Simulation summary

A boron-for-nitrogen substitution (next to 2 Hf and 4 Zr) in ordered Hf0.75Zr0.25N in P4/mmm, No. 123 (1 out of 16) was studied in r²SCAN, where its a equals 3.215 Å, its c equals 9.111 Å, its average distance from the impurity site to the 6 nearest atoms equals 2.267 Å and its volumetric strain based on volume per atom equals 1.249 %.

Within GGA-PBE, chalcopyrite CuInSe2 in I-42d, No. 122 is found to have an a of 5.869 Å, a c of 11.81 Å, a mass density of 5.492 g/cm3, an average nearest-neighbour interatomic distance of 2.500 Å and a shortest interatomic distance d_min of 2.449 Å. When it is measured, a = 5.79, c = 11.62 Å (chalcopyrite) and the density is 5.78 g/cm³ (tetragonal).

Within GGA-PBEsol, nickel sulfide (NiS) in P-3m1, No. 164 is found to have an a of 3.406 Å and a c of 5.078 Å.

A niobium-for-titanium substitution in ordered Hf0.5Ti0.5O2 in I-4m2, No. 119 (1 out of 5) was studied in GGA-PBEsol, where its a equals 3.903 Å, its c equals 10.08 Å, its average distance from the impurity site to the 6 nearest atoms equals 1.995 Å and its volumetric strain based on volume per atom equals 1.428 %.

A sheet of lead oxide (PbO) was studied in GGA-PBEsol, where its a equals 3.954 Å, its average nearest-neighbour interatomic distance equals 2.312 Å, its vertical distance between the top and bottom atoms equals 2.397 Å and its average distance d_avg from O to the 4 nearest atoms equals 2.312 Å.

Within r²SCAN, tetragonal LaNbO4 is found to have an a of 5.403 Å, a c of 11.61 Å, a mass density of 5.798 g/cm3, an average nearest-neighbour interatomic distance of 1.974 Å and a shortest interatomic distance d_min of 1.868 Å. When LaNbO4 (monoclinic, C2/c) is measured, the density is 5.906 g/cm³ (powder, X-ray density, XRD unit cell).

RhCuAl6 in P4/mmm was studied in GGA-PBEsol, where its a equals 2.794 Å and its c equals 15.32 Å.

MoReS2Te2 in Imm2 was studied in r²SCAN, where its a equals 7.023 Å, its unit cell dimension b equals 7.347 Å and its c equals 10.31 Å.

A cobalt-for-palladium substitution in pyrite-type PdSe2 (1 out of 8) was studied in GGA-PBEsol, where its a equals 6.097 Å, its average distance from the impurity site to the 6 nearest atoms equals 2.388 Å and its volumetric strain based on volume per atom equals -2.680 %.

An antimony-for-sulfur substitution (site 2 of 3) in Mg7S6Se in Imm2, No. 44 (8.33% Sb doping) was studied in r²SCAN, where its a equals 4.044 Å, its unit cell dimension b equals 28.75 Å, its c equals 5.733 Å, its average distance from the impurity site to the 4 nearest atoms equals 2.782 Å and its volumetric strain based on volume per atom equals 3.210 %.

NaAu2 intermetallic in I41/amd, No. 141 (-0.5% biaxial strain in the (001) plane) was studied in GGA-PBE, where its a equals 5.587 Å and its c equals 7.989 Å.

P substituting for S (site 1 of 3) in Hf2S3Se in P3m1 (1 in 12) was studied in PBE+D3(BJ), where its a equals 3.634 Å, its c equals 11.53 Å, its average distance from the impurity site to the 3 nearest atoms equals 2.572 Å and its volumetric strain based on volume per atom equals -1.627 %.

cotunnite-type CaF2 was studied in GGA-PBE, where its a equals 6.005 Å, its unit cell dimension b equals 3.644 Å, its c equals 7.075 Å, its mass density equals 3.350 g/cm3, its average nearest-neighbour interatomic distance equals 2.333 Å and its shortest interatomic distance d_min equals 2.331 Å. In the lab, it shows a = 6.018, b = 3.614, c = 7.023 Å (single crystal, single-crystal X-ray diffraction, on the paper's own axes). In the lab, CaF2 (Fm-3m) shows a density of 3.18 g/cm³ (natural).

Within GGA-PBEsol, rock-salt OSr is found to have an a of 5.123 Å. As measured, it has a = 4.931 Å (diffraction).

Within GGA-PBE, a hafnium-for-titanium substitution in TiWAl4 intermetallic in Amm2, No. 38 (25% Hf doping) is found to have an a of 4.076 Å, a unit cell dimension b of 3.875 Å, a c of 12.00 Å, an average distance from the impurity site to the 12 nearest atoms of 2.875 Å and a volumetric strain based on volume per atom of 1.559 %.

Within GGA-PBEsol, a cadmium-for-indium substitution (4-fold site) in Pt3In7 intermetallic in Im-3m, No. 229 (1 out of 28) is found to have an a of 9.444 Å, an average distance from the impurity site to the 4 nearest atoms of 2.809 Å and a volumetric strain based on volume per atom of -0.139 %.